DFT results

At the DFT-HSE06 level, a neutral zirconium antisite on the scandium site (Zr_Sc) in intermetallic Sc2ZrAl5 (I4/mmm, tetragonal) (32 atoms per supercell, pure elements as reference) (remark: doubtful: it includes the strain energy of another functional's geometry) shows a ΔE_f of -0.1 eV.
According to DFT-HSE06, ScAlO3 (scandium aluminum oxide) (P2_1/m, monoclinic) has a mean atomic volume of 12 Å³/atom. In the lab, ScAlO3 (Pnma) shows a volume of 9.30 Å³/atom (283 K, diffraction).
According to HSE06+D3(BJ), PtPdS4 (platinum palladium sulfide) (C2/m, monoclinic) has a mean density of states in a window of roughly ±0.4 eV centred on E_F of 0.130 states/eV per atom.
At the DFT-r2SCAN level, a magnesium substitutional on chromium (Mg_Cr) (4-fold site) in Ca2Cr2O5 (calcium chromium oxide) (Cm, monoclinic) (substitution level 1/8) (remark: not the ground state) shows a M_tot per cell of 20 Bohr magnetons and a maximum local spin moment of 2.517 Bohr magnetons.
At the DFT-HSE06 level, a (001) slab of intermetallic Ni8InSn2 (Immm, orthorhombic) (t_film = 16.4 Å) shows a theoretical E_gap of 0.0 eV.
According to DFT-r2SCAN, a (010) slab of Sc3FeC4 (scandium iron carbide) (Immm, orthorhombic) (t_film = 10.8 Å) (remark: doubtful) has a magnetic moment of 0.2 μ_B/atom.
At the PET-OMat-S (machine-learned potential) level, an indium substitutional on magnesium (In_Mg) in intermetallic CaMg2Au2 (I4/mmm, tetragonal) (substitution level 1/10) shows a ΔE_sub of 0.2 eV.
At the DFT (LDA) level, a (110) slab of intermetallic Nb3In (P4/mmm, tetragonal) (t_film = 9.6 Å) (remark: doubtful) shows a mean density of states in a window of roughly ±0.2 eV centred on E_F of 0.988 states/eV per atom.
According to DFT (LDA), a (0001) slab of intermetallic TaZn3 (P6_3/mmc, hexagonal) (t_film = 6.7 Å) (remark: doubtful: it includes the strain energy of another functional's geometry) has a surface formation energy of 2.3 J m-2.
According to vdW-DF-C09, SnHfLi4Na4O8 (P-1, triclinic) (remark: doubtful: it includes the strain energy of another functional's geometry) has an enthalpy of formation of -2.2 eV atom⁻¹.
At the DFT-HSE06 level, a magnesium substitutional on strontium (Mg_Sr) (4-fold site) in SrHfO3 (strontium hafnium oxide) (Cmcm, orthorhombic) (substitution level 1/8) shows a lattice parameter a of 8.074 Å, a lattice constant b of 8.139 Å, a unit-cell edge length c of 8.141 Å, an average nearest-neighbor distance at the 4-coordinate dopant site of 2.164 Å and a volume change per atom of -2.247 %.
At the DFT-r2SCAN level, VPd3 (Pm-3m) shows a mean density of states in a window of roughly ±0.4 eV centred on E_F of 0.902 states/eV per atom, a spin polarisation in the vicinity of the Fermi level of 54.10 % and a maximum local spin moment of 1.851 Bohr magnetons.
According to DFT-r2SCAN, the (11-20) surface of CaCu2Al (R3m) (4.2 Å film) has a surface formation energy of 1.1 J m-2.
At the DFT-r2SCAN level, a lead substitutional on calcium (Pb_Ca) in Ca2SnO4 (calcium tin oxide) (Pbam, orthorhombic) (substitution level 1/8) shows a ΔE_sub of 4.9 eV.
At the DFT-PBEsol level, a film with its surfaces parallel to the (010) planes of intermetallic AgIn5 (ca. 13 Å thick, outermost indium exchanged for cadmium) shows a work function of 4.1 eV.
At the DFT-r2SCAN level, Mg4NiO5 (magnesium nickel oxide) (C2/m, monoclinic) shows a maximum local spin moment of 1.665 Bohr magnetons.
At the PET-OMat-S (machine-learned potential) level, a palladium substitutional on copper (Pd_Cu) (site 6 of 6) in Cu11Sb3 (copper antimonide) (Pm, monoclinic) (substitution level 1/22) shows a ΔE_sub of -0.7 eV.
At the DFT-r2SCAN level, a (11-20) slab of CaLa2P (calcium lanthanum phosphide) (R-3m, rhombohedral) (t_film = 4.0 Å) shows a surface formation energy of 0.8 J m-2.
At the TPSS level, Na6AsPS8 (Pm, monoclinic) shows a reflectivity R(λ = 589 nm) of 11.96 %, a refractive index at 589 nm of 2.058, an extinction coefficient k at 589 nm of 0.000, a refractive index at 193 nm of 2.335 and an extinction coefficient k at 193 nm of 0.973.
At the DFT-HSE06 level, a hafnium substitutional on gallium (Hf_Ga) in wurtzite GaAs (P6_3mc, hexagonal) (x_Hf = 12.5%) shows a theoretical width of the largest electronic gap close to E_F of 1.474 eV and a theoretical highest occupied to lowest unoccupied eigenvalue gap of 0.000 eV. Experimentally, GaAs (phase not stated) has a band gap of 1.43 eV (low-temperature grown).
According to N12, ordered Si0.25Ge0.75SSe (P1, triclinic) (remark: doubtful) has a hole effective mass m_h* harmonically averaged over directions of 2.073 m₀.
According to TASK, a silver substitutional on strontium (Ag_Sr) in SnSrSeTe (Pmm2, orthorhombic) (substitution level 1/8) has a theoretical width of the largest electronic gap close to E_F of 0.867 eV and a theoretical highest occupied to lowest unoccupied eigenvalue gap of 0.000 eV.
According to DFT-r2SCAN, a film with its surfaces parallel to the (001) planes of MgZrSb (magnesium zirconium antimonide) (thickness: approx. 7 Å, indexing: ordered cell, substitution: Y for outermost Mg) has a mean density of states in a window of roughly ±0.2 eV centred on E_F of 0.782 states/eV per atom.
At the DFT-r2SCAN level, a neutral aluminum vacancy (V_Al) in intermetallic Sc4AgCu2Al (R-3m, rhombohedral) (32 atoms per supercell, pure elements as reference) shows a ΔE_f of 1.8 eV.
At the DFT-r2SCAN level, B substituting for Si in BeSiSb2 (I-42d) (1 in 8) shows a ΔE_sub of 1.1 eV.
According to PET-OMat-S (machine-learned potential), a neutral silver self-interstitial (Ag_i) in intermetallic SrAgIn2Sn (I4mm, tetragonal) (25 atoms per supercell, pure elements as reference) has a ΔE_f of 1.0 eV.
According to HSEsol, a (11-20) slab of SrSbAsO6 (P312, trigonal) (t_film = 10.2 Å) has an E_vac − E_CBM of 4.2 eV.
At the r2SCAN+D3(BJ) level, a neutral rhodium vacancy (V_Rh) (site 4 of 4) in intermetallic Ru2Rh9Pt (P4/mmm, tetragonal) (48 atoms per supercell, pure elements as reference) shows a ΔE_f of 2.0 eV.
According to PET-MAD-S 1.6 (machine-learned potential), AgYSrSTe2 (Cmcm, orthorhombic) has an enthalpy of formation of -1.6 eV atom⁻¹.
According to HISS, the (11-20) surface of PbHfO3 (R-3) (11.0 Å film) has a theoretical E_gap of 4.9 eV. Experimentally, bulk PbHfO3 (perovskite, Pbam) has a band gap of 3.4 eV (optical measurement).
According to DFT-HSE06, CsO4I (I4_1/amd, tetragonal) has a conduction-band effective mass of 0.66 m₀.
At the r2SCAN+SOC level, a (001) slab of intermetallic Au6Ag2In (C2/m, monoclinic) (t_film = 8.2 Å) shows a mean density of states in a window of roughly ±0.2 eV centred on E_F of 0.323 states/eV per atom.